Computed values

atokite (Pd3Sn), gold substitutional on tin (AuSn), 25% Au doping | hybrid DFT (HSE06) | calculated E_gap (HOMO-LUMO): 0.000 eV
InAlPSb (P3m1) | DFT-PBEsol | bulk elastic modulus: 56 GPa
VCr2Mn (F-43m), (110) surface, 6.0 Å film | SevenNet-l3i5 (machine-learned potential) | E_surf: 3.28 J/m^2
scheelite-type YVO4 (I4_1/a) | HISS | calculated largest eigenvalue gap in the neighborhood of the Fermi level: 5.380 eV | calculated E_gap (HOMO-LUMO): 5.380 eV [experiment: YVO4 (zircon, I41/amd): band gap = 3.8 eV (single crystal, optical absorption and reflectance)]
GdLuNi4Al10 (C2/m) | DFT (r2SCAN) (remark: doubtful: it includes the strain energy of another functional's geometry) | ΔE_mix vs. Immm LuNi2Al5 and Immm GdNi2Al5: 0.300 meV atom⁻¹
BaGa(100) surface (I4/mmm), 14.6 Å thick film | hybrid DFT (HSE06) (remark: doubtful: it includes the strain energy of another functional's geometry) | E_surf: 0.64 J/m^2
CsK2Au2 (Cmc2_1) | DFT-PBEsol | minimum optical phonon frequency ω_min at the Γ point (imaginary modes negative): 19.05 cm^-1
Ir4Pt5(100) surface (I4/mmm), 8.2 Å thick film | DFT (r2SCAN) | E_surf: 2.31 J/m^2